Within PBE, SnSiO4 (C2) (+1% uniaxial strain along [100]) is found to have a calculated energy gap of 2.86 eV.
Within HSE03, rocksalt yttrium(III) nitride (Fm-3m, no. 225) is found to have a calculated energy gap of 0.88 eV. When it is measured, the band gap is 1.5 eV.
InGaO₃ (R32, no. 155) (-1.5% biaxial strain in the (0001) plane) was studied in PBE, where its calculated energy gap equals 1.53 eV. In the lab, unstrained InGaO3 (β-Ga2O3 type, C2/m) shows a band gap of 3.3 eV (approximate).
KBa₃Ru₂O₉ (P6₃/mmc, no. 194) was studied in HSE06, where its calculated energy gap equals 0.00 eV.
Within PBEsol, BaPbTi₂O₆ (I4mm, no. 107) (+1.6% biaxial strain in the (001) plane) is found to have a calculated energy gap of 1.89 eV.
YSc2As3 (P4/mmm) was studied in PBEsol, where its calculated energy gap equals 0.00 eV.
Within LDA, Hf₃V₂S₁₀ (P-3m1, no. 164) is found to have a calculated energy gap of 0.00 eV.
Within PBEsol0, B₂AlN₃ (I-4m2, no. 119) is found to have a calculated energy gap of 5.19 eV.
ordered In₀.₇₅Ga₀.₂₅N (P3m1, no. 156) (-2% biaxial strain in the (0001) plane) was studied in PBE, where its calculated energy gap equals 0.00 eV.
Within PBEsol+SOC, a sheet of AuBr is found to have a calculated energy gap of 0.33 eV.
A free-standing 2D crystal of Bi₂SSeTe was studied in LDA, where its calculated energy gap equals 1.18 eV.
Within r2SCAN, Li₂VNbO₆ (R3, no. 146) is found to have a calculated energy gap of 2.95 eV.
Within TPSS, ordered W₀.₅Mo₀.₅N (Cc, no. 9) (+1.5% biaxial strain in the (010) plane) is found to have a calculated energy gap of 0.00 eV.
Within LAK, Si₅C₃ (Pm, no. 6) (at 12 GPa) is found to have a calculated energy gap of 0.00 eV.
Within r2SCAN, PtPd₂ (P-3m1, no. 164) is found to have a calculated energy gap of 0.00 eV.
Within LDA, Sn₄SSeTe₂ (Pm, no. 6) is found to have a calculated energy gap of 0.35 eV.
In₅GaN₆ (Pmm2, no. 25) (+4.5% biaxial strain in the (001) plane) was studied in r²SCAN+D3(BJ)+SOC, where its calculated energy gap equals 0.00 eV.
Y2Ni2BiSb (R3m) (-1.5% biaxial strain in the (0001) plane) was studied in PBEsol, where its calculated energy gap equals 0.18 eV.
Within HSE06, KLiTa₂O₆ (R3m, no. 160) is found to have a calculated energy gap of 3.29 eV.
Si₃C (R3m, no. 160) (-1.5% uniaxial strain along [1-100]) was studied in PBE, where its calculated energy gap equals 0.00 eV.
A free-standing 2D crystal of Sn₃WS₄Se₄ was studied in HSE06, where its calculated energy gap equals 0.00 eV.
Within PBEsol, In5P3As2 (R3m) (remark: doubtful: the gap is so narrow that the bands may be crossed or inverted) is found to have a calculated energy gap of 0.08 eV. When In5P3As2 (alloy, F-43m) is measured, the band gap is 0.93 eV (film, 4 K, photoluminescence).
Bi₂Sb₂Se₃Te₃ (Pm, no. 6) (+4.5% shear strain between [100] and [010]) was studied in PBE0@PBE (remark: doubtful: the step to a band edge, which was taken from another method's bands, may not hold here), where its calculated energy gap equals 0.60 eV.
ordered PbS₀.₅Se₀.₅ (P4/nmm, no. 129) was studied in LDA (VWN), where its calculated energy gap equals 0.34 eV. When PbS0.5Se0.5 (alloy, Fm-3m) is measured, the band gap is 0.33 eV (300 K).
Within HSE06@PBE, Ruddlesden-Popper Ba2SnO4 (I4/mmm) (+1.5% biaxial strain in the (001) plane) is found to have a calculated energy gap of 4.20 eV.
cubic SrTiO3 (Pm-3m) (-2% biaxial strain in the (001) plane) was studied in PBEsol, where its calculated energy gap equals 1.85 eV. In experiments on unstrained SrTiO3 (perovskite, Pm-3m), the band gap is 3.25 eV (ellipsometry).
Ba₂TiRuO₆ (Amm2, no. 38) was studied in PBE, where its calculated energy gap equals 0.00 eV.
La₂Y₂Lu₂O₉ (P3m1, no. 156) was studied in PBEsol, where its calculated energy gap equals 3.52 eV.
Y2ScInN4 (C2/m) (-2.4% uniaxial strain along [001]) was studied in r²SCAN0, where its calculated energy gap equals 2.97 eV.
wurtzite CdSe (P63mc) (at 4 GPa) was studied in PBEsol, where its calculated energy gap equals 0.70 eV. Experimentally, CdSe (α, P63mc) at ambient pressure has a band gap of 1.74 eV (298 K).
Zn₂TiSnO₆ (C2/m, no. 12) was studied in PBE0, where its calculated energy gap equals 4.62 eV.
NbW₃Se₈ (Imm2, no. 44) (at 4 GPa) was studied in PBE+D3(BJ), where its calculated energy gap equals 0.00 eV.